Simulation summary

At the HSE06 hybrid DFT level, SiSe2 [Pa-3, No. 205] shows a lowest optical phonon at the zone centre (negative if imaginary) of 31.48 cm⁻¹.
At the SCAN+rVV10 level, HgZnS2 [R3m] shows a calculated band gap of 0.69 eV.
At the HSE06 hybrid DFT level, Ag2PtCuAl2 [C2] shows a density of states within about 0.2 eV of the Fermi level of 0.302 states/eV per atom.
According to HISS, BaAl2O4 [C2, No. 5] has a calculated band gap of 6.45 eV. Experimentally, BaAl2O4 (P63) has an optical gap of 6.5 eV (roughly, at 10 K, by ultraviolet excitation spectroscopy, on a powder).
According to r2SCAN meta-GGA, Heusler Co2MnGa [Fm-3m] (+1.6% uniaxial strain along [110]) has a volume of 11.5 Å³ per atom.
At the HSE06 hybrid DFT level, In2Al2SbAs3 [P-4m2, No. 115] (-1.5% [001] uniaxial strain) shows a calculated band gap of 1.10 eV.
According to PBEsol+DMFT, TiMo2SnS8 [P2/m, No. 10] has a calculated band gap of 0.00 eV.
At the r2SCAN meta-GGA level, Y2Sc6N [Fm-3m, No. 225] shows a density of states within about 0.2 eV of the Fermi level of 1.746 states/eV per atom.
At the r2SCAN+D3(BJ) level, InGa2TeSe2 [P3m1, No. 156] (ε_biax = +3.6% in the (0001) plane, all other strains zero) shows a mean distance to the nearest neighbour of 2.596 Å, a shortest distance from Te to its first shell of neighbours of 2.672 Å and a longest distance from Te to its first shell of neighbours of 2.677 Å.
At the HSE12 level, Ti2Sn [P6_3/mmc, No. 194] (biaxially strained by +1.5% in the (0001) plane) (remark: without LO-TO splitting) shows a highest zone-center phonon frequency of 304 cm⁻¹.
At the DFT (PBEsol) level, Ga6P5As [P-4m2] shows a formation energy of -0.39 eV per atom.
According to DFT (PBEsol), Sn3Ge3SeSTe4 [Cm] (remark: doubtful: the cells may differ in a second way, such as a distortion that only some of them made, so their differences needn't come from the stated change) has a mean distance to the nearest neighbour of 2.784 Å, a lattice constant a of 22.15 Å, a lattice constant c of 7.300 Å and a mean distance from Se to its 3 nearest neighbours of 2.808 Å.
According to r2SCAN meta-GGA, LuScSi2O7 [C2, No. 5] has a shear modulus (Hill average) of 71.96 GPa, a Young's modulus (Hill average) of 188.6 GPa, a highest zone-centre vibration of the computed cell of 1113 cm⁻¹, an energy of mixing from Sc2Si2O7 and Lu2Si2O7 in the C2/m structure of 0.443 meV/atom, a Poisson's ratio (Hill average) of 0.311 and a longitudinal speed of sound in a polycrystal of 7.338 km/s.
According to SCAN+rVV10, ordered Ge0.625Si0.375 [R3m, No. 160] (+2.4% strain along the [11-20] axis, no transverse cell relaxation) has a calculated band gap of 0.57 eV.
According to r2SCAN meta-GGA, BaAgIBr2 [C2/m, No. 12] has a volume of 36.9 Å³ per atom.
At the PET-OMat-S (machine-learned potential) level, Sc2NbVO7 [Cm, No. 8] shows a bulk modulus of 117 GPa.